Task: estimate the PBEsol result for As1 Au1 Ca2 [Fm-3m, No. 225] (lattice fixed to that of Ca2AuSb) (remark: doubtful: the gap is so narrow that the bands may be crossed or inverted).
Answer: computed E_gap 0.10 eV

Task: estimate the HSE06 result for Ba1 Ni2 Si1 [Pmmn, No. 59].
Answer: computed E_gap 0.00 eV

Task: estimate the r²SCAN+rVV10 result for Cd1 S2 Zn1 [R3m, No. 160] (uniaxially strained by -2.4% along [0001]).
Answer: computed E_gap 1.85 eV

Q: What does r2SCAN give for Cs1 In1 Se1 [Cmcm, No. 63]?
A: The computed E_gap is 0.00 eV.

Q: What does HSE06 give for Ag3 Te2 [P4mm, No. 99]?
A: The computed E_gap is 0.00 eV.

Task: estimate the HSE06 result for As2 Cu2 La1 Sr1 [P-3m1, No. 164].
Answer: computed E_gap 0.00 eV

Q: What does r²SCAN+rVV10 give for Ni2 Pt1 Zn1 [I-4m2, No. 119]?
A: The computed E_gap is 0.00 eV.

Task: estimate the DD-RSH-CAM result for Ba4 Mg1 Te5 [I4/mmm, No. 139].
Answer: computed E_gap 2.23 eV

Q: What does rev-vdW-DF2 give for Mo3 S6 Te2 W1 [P3m1, No. 156] ((0001) in-plane biaxial strain of +1.2%)?
A: The computed E_gap is 0.28 eV.

Q: What does PBEsol give for W1 Zn7 [Fm-3m, No. 225]?
A: The computed E_gap is 0.00 eV.

Q: What does SCAN give for LiNbOsGe [F-43m]?
A: The computed E_gap is 0.45 eV.

Task: estimate the HSE06 result for As1 Ga1 In1 Sb1 [P-4m2, No. 115].
Answer: computed E_gap 0.21 eV

Q: What does DD-RSH-CAM give for O7 S5 Sc8 [C2, No. 5]?
A: The computed E_gap is 3.42 eV.

In the lab, Pt (Fm-3m) shows a band gap of 0 eV (a metal, no gap).
Q: What does WC+SOC give for hcp platinum?
A: The computed E_gap is 0.00 eV.

Q: What does PBEsol+DMFT give for Ta3Fe [P4/mmm]?
A: The computed E_gap is 0.00 eV.

Q: What does evGW0@r²SCAN give for Br2 Ca1 Zn1 [R-3m, No. 166] (lattice fixed to that of CaHgBr2)?
A: The computed E_gap is 4.76 eV.

Q: What does DD-RSH-CAM give for H1 Rh1 S2 [Pmn2_1, No. 31] ((010) in-plane biaxial strain of +1%)?
A: The computed E_gap is 1.49 eV.

Q: What does HSE06 give for SnPb3F4Br4 [Cm] (+1.6% uniaxial strain along [010], other dimensions held)?
A: The computed E_gap is 3.34 eV.

Task: estimate the HSE06 result for Cs1 Se4 Tl1 Y2 [P-6m2, No. 187] (uniaxially strained by +1% along [0001]).
Answer: computed E_gap 2.38 eV

As measured, ZnSiP2 (I-42d) has a band gap of 2.1 eV (chalcopyrite, earlier experiments on single crystals).
Q: What does PBEsol+D3(BJ) give for chalcopyrite zinc silicon diphosphide [I-42d, No. 122]?
A: The computed E_gap is 1.19 eV.

Task: estimate the HSE06 result for Ca2 Ga1 Ni1 Pt1 [Imm2, No. 44] (at 3 GPa).
Answer: computed E_gap 0.00 eV

Q: What does HSEsol give for F6 In1 Na1 Sr1 [P312, No. 149] (at 5 GPa)?
A: The computed E_gap is 7.86 eV.

Q: What does r2SCAN give for Pt2 S1 Se5 Zr1 [P3m1, No. 156]?
A: The computed E_gap is 0.00 eV.

Experiment gives ZnTe (P63mc) a band gap of 2.3 eV (nanostructure, micro-photoluminescence of single nanowires at room temperature).
Task: estimate the evGW0@r²SCAN result for wurtzite zinc telluride [P6_3mc, No. 186] (strained +2.25% in shear between [0001] and [1-100]).
Answer: computed E_gap 2.58 eV

Task: estimate the r²SCAN+rVV10 result for Cl1 Te1 Tl3 [C2/m, No. 12].
Answer: computed E_gap 0.62 eV

Task: estimate the HSE06 result for As2 Ba2 Ni1 Zn1 [P-6m2, No. 187].
Answer: computed E_gap 0.00 eV

Task: estimate the HSE06+D3(BJ) result for CdI2-type vanadium(IV) telluride (strained +2.25% in shear between [1-100] and [11-20]).
Answer: computed E_gap 0.00 eV

Q: What does HISS give for C1 Hf1 N1 Ti1 [I-4m2, No. 119]?
A: The computed E_gap is 0.00 eV.

Q: What does HSE06+D3(BJ) give for Mo1 S6 Sn1 W1 [Cm, No. 8] (uniaxially strained by +1% along [010])?
A: The computed E_gap is 0.94 eV.

Task: estimate the HSE06 result for Zr4TiGa [P4/mmm].
Answer: computed E_gap 0.00 eV

Task: estimate the TM result for LaAuGa6 [P4/mmm] (at 20 GPa) (remark: doubtful: the cell isn't fully relaxed).
Answer: computed E_gap 0.00 eV

Q: What does LDA give for K1 O1 Tl1 [R-3m, No. 166]?
A: The computed E_gap is 0.96 eV.